[LDA] rhombohedral WS2, strained +2.4% in shear between [1-100] and [0001] (remark: without LO-TO splitting): ω_max(Γ) = 438 cm^-1 [expt.: WS2 (P63/mmc): highest zone-centre phonon 438 cm⁻¹ (at 300 K, by infrared reflectance, on a pressed pellet)]
[Stillinger-Weber (force field)] Cd4Te3Se (space group P-43m), -3% equibiaxial strain in (111) (remark: without LO-TO splitting): ω_max(Γ) = 235 cm^-1
[PET-OMAD-S (machine-learned potential)] ZnSnCSe (space group I212121) (remark: without LO-TO splitting): ω_max(Γ) = 608 cm^-1
[PBE+D3(BJ)] TiSnSe4 (space group P2/m) (remark: without LO-TO splitting): ω_max(Γ) = 273 cm^-1
[CHGNet 0.3.0 (machine-learned potential)] LaSbRu2O6 (space group R32) (remark: without LO-TO splitting): ω_max(Γ) = 530 cm^-1
[PET-OMAD-S+D3(BJ) (machine-learned potential)] WMoS2Se2 (space group Pm) (remark: without LO-TO splitting): ω_max(Γ) = 439 cm^-1
[MACE-MPA-0 (machine-learned potential)] PbZnZr2O6 (space group P4/mmm) (remark: without LO-TO splitting): ω_max(Γ) = 786 cm^-1
[PBE+D3(BJ)] 1T-SnSe2 (space group P-3m1), +1.5% equibiaxial strain in (0001) (remark: without LO-TO splitting): ω_max(Γ) = 231 cm^-1